DFT results

## FeMn2Ni (P4/mmm)
PBE results
remark: not the ground state; doubtful
density of electronic states g(E) within roughly 0.2 eV on either side of the Fermi level: 1.336 states/eV per atom
mean Fermi speed: 2.741 10⁵ m/s
spin polarization near EF: 38.90 %
highest spin magnetic moment among all atomic sites: 1.697 μ_B

## Ti8CN7 (Cmmm, #65), biaxially strained by +2% in the (001) plane
PBE results
density of electronic states g(E) within roughly 0.4 eV on either side of the Fermi level: 0.422 states/eV per atom
strain energy: 14.13 meV atom⁻¹
⟨σ∥⟩ (tension positive): 11.34 GPa

## InGa (Aem2, #39)
r2SCAN results
density of electronic states g(E) within roughly 0.2 eV on either side of the Fermi level: 0.209 states/eV per atom

## WMoO6 (P4/mmm, #123)
MACE-MPA-0 (machine-learned potential) results
Hill-averaged shear modulus GH: 111.2 GPa
modulus of elasticity (Hill average): 281.6 GPa
C11: 518.8 GPa
C12: 42.55 GPa
C13: 40.72 GPa
C33: 518.6 GPa

## HfSnGe2O8 (Cmm2, #35), biaxially strained by +0.75% in the (001) plane
HSE06@PBE results
calculated minimum direct energy gap: 3.517 eV

## EuCo3Ni2P3 (Cmcm)
PBE+U results
E_f: -0.73 eV atom⁻¹

## MgCdZnO3 (Cm, #8), +1.5% biaxial strain in (001), no Poisson relaxation
MACE-MPA-0 (machine-learned potential) results
strain energy: 4.125 meV atom⁻¹
⟨σ∥⟩ (tension positive): 3.113 GPa

## cubic K2SnCl6
HSE06@PBE results
calculated minimum direct energy gap: 3.733 eV

## RhTe (P63/mmc, #194)
r2SCAN results
density of electronic states g(E) within roughly 0.2 eV on either side of the Fermi level: 0.604 states/eV per atom
mean Fermi speed: 4.955 10⁵ m/s

## AlSi2Se6 (C222)
SCAN results
density of electronic states g(E) within roughly 0.2 eV on either side of the Fermi level: 0.668 states/eV per atom

## Hf3ZrN4 (C2/m, #12), -3% biaxial strain in (010), no Poisson relaxation
PBE results
average nearest-neighbor distance ⟨dNN⟩: 2.200 Å
shortest bond length from N to its first coordination sphere: 2.190 Å
longest N bond length in the first coordination shell: 2.273 Å

## PHF2 (P212121, #19)
r²SCAN+D3(BJ) results
V/N: 12.2 Å3/atom

## Sr2BiNbO6 (P4/mmm, #123)
PBEsol results
V/N: 15.0 Å3/atom

## Au2Cu2InSb (I4mm)
PBE results
calculated band gap Eg: 0.00 eV

## Mg2Sb (Fm-3m, #225)
SevenNet-0 (machine-learned potential) results
V/N: 27.2 Å3/atom

## δ-VN
r2SCAN results
C44: 143.5 GPa
Poisson's ratio (Hill): 0.278
vL (polycrystal): 9.570 km s⁻¹
aggregate shear-wave velocity VS: 5.311 km s⁻¹
Debye temperature ΘD from the average sound velocity: 857.9 K
expt.: Debye temperature = 527 K (NaCl type, 298 K, diffraction, X-ray Debye-Waller factors); VN (Fm-3m): Poisson's ratio = 0.256 (film, VRH average of measured elastic constants); VN (cubic, Fm-3m): C44 = 132 GPa (epitaxial single-crystal film on MgO(001), 2.6 um thick, SAW velocity directional variation)